DFT results

Task: estimate the LAK result for Ag3SbO4 (P-43n, no. 218).
Answer: electronic DOS in a window of about ±0.4 eV centered on the Fermi energy 0.368 states/eV per atom

Task: estimate the PBEsol result for Li2BaGeO4 (I-42m, no. 121).
Answer: elastic modulus C33 115.3 GPa, elastic modulus C44 30.22 GPa, ν (Hill average) 0.314, longitudinal sound speed in the polycrystalline material 5.289 km/s, transverse sound velocity vt of the polycrystalline aggregate 2.755 km/s and Debye temperature (elastic) 392.2 K

Q: What does r2SCAN give for Cu2HgSiS4 (I-42m, no. 121)?
A: The hole conductivity effective mass (directional harmonic mean) is 0.462 m_e.

Task: estimate the PBEsol result for WMnNiAl (F-43m, no. 216).
Answer: electronic DOS in a window of about ±0.2 eV centered on the Fermi energy 1.155 states/eV per atom and mean Fermi speed 2.520 10⁵ m/s

Task: estimate the r²SCAN+D3(BJ)-ATM result for Rb2YScS4 (P2/m, no. 10).
Answer: volume per atom 25.5 Å^3/atom

Q: What does r2SCAN give for BaTlO6I (P312, no. 149)?
A: The softest optical mode frequency at q = 0 (negative if unstable) is 60.68 cm^-1.

Q: What does PBEsol give for MoZn7 (Fm-3m, no. 225)?
A: The volume per atom is 14.1 Å^3/atom.

As measured, unstrained AlAs (zinc blende, F-43m) has a highest zone-centre phonon of 363 cm⁻¹ (Raman).
Task: estimate the PET-MAD-S 1.6 (machine-learned potential) result for NiAs-type aluminum arsenide ((0001) biaxial strain, ε = -1.2%) (remark: without LO-TO splitting).
Answer: highest Γ-point phonon frequency 381 cm^-1